Computed values

1. BaNi2P2 (space group I4/mmm), -2% biaxial strain in the (001) plane: DFT-PBE lattice parameter a 3.875 Å, lattice parameter c 12.26 Å, mass density 5.715 g cm⁻³, average nearest-neighbour interatomic distance 2.466 Å, minimum first-shell distance around Ba 3.351 Å, longest Ba bond length in the first coordination shell 4.199 Å; vs measured: unstrained BaNi2P2 (I4/mmm): a = 3.947, c = 11.82 Å
2. CoNiCu (space group Imm2): DFT-PBEsol lattice parameter a 2.461 Å, b-axis lattice constant 3.519 Å, lattice parameter c 7.410 Å, mass density 9.374 g cm⁻³, average nearest-neighbour interatomic distance 2.450 Å, minimum first-shell distance around Cu 2.449 Å
3. CrIrK6F12 (space group R-3m): DFT-PBE lattice parameter a 6.321 Å, lattice parameter c 31.07 Å, mass density 3.275 g cm⁻³, average nearest-neighbour interatomic distance 2.267 Å, minimum first-shell distance around Cr 1.930 Å, longest Cr bond length in the first coordination shell 1.930 Å
4. SnGeSi6 (space group Pm): DFT-PBEsol lattice parameter a 6.849 Å, b-axis lattice constant 3.959 Å, lattice parameter c 6.862 Å, mass density 3.406 g cm⁻³, average nearest-neighbour interatomic distance 2.383 Å, conventional-cell β 109.5 degrees
5. SnBaS2 (space group P21/c): DFT (r2SCAN) lattice parameter a 6.140 Å, b-axis lattice constant 12.32 Å, lattice parameter c 6.312 Å, mass density 4.481 g cm⁻³, average nearest-neighbour interatomic distance 2.710 Å, conventional-cell β 96.29 degrees; vs measured: a = 6.092, b = 12.162, c = 6.246 Å (monoclinic, P21/c setting, powder XRD, on the paper's own axes), density = 4.6298 g/cm³ (monoclinic, X-ray density)
6. SnCdCu2O4 (space group P-3m1), at 5 GPa: DFT-PBEsol lattice parameter a 3.327 Å, lattice parameter c 11.45 Å, mass density 6.386 g cm⁻³, average nearest-neighbour interatomic distance 1.878 Å, minimum first-shell distance around Cu 1.737 Å, longest Cu bond length in the first coordination shell 1.836 Å
7. Zr4HfO10 (space group R-3m), +1% biaxial strain in the (0001) plane: DFT-PBEsol lattice parameter a 3.614 Å, lattice parameter c 43.30 Å, mass density 7.156 g cm⁻³, average nearest-neighbour interatomic distance 2.175 Å, minimum first-shell distance around Hf 2.162 Å, longest Hf bond length in the first coordination shell 2.201 Å
8. Hf2ZrRuN4 (space group Pmmm), +1.6% biaxial strain in the (001) plane: DFT (r2SCAN) lattice parameter a 3.263 Å, b-axis lattice constant 4.608 Å, lattice parameter c 6.118 Å, mass density 10.93 g cm⁻³, average nearest-neighbour interatomic distance 2.223 Å, minimum first-shell distance around Zr 2.254 Å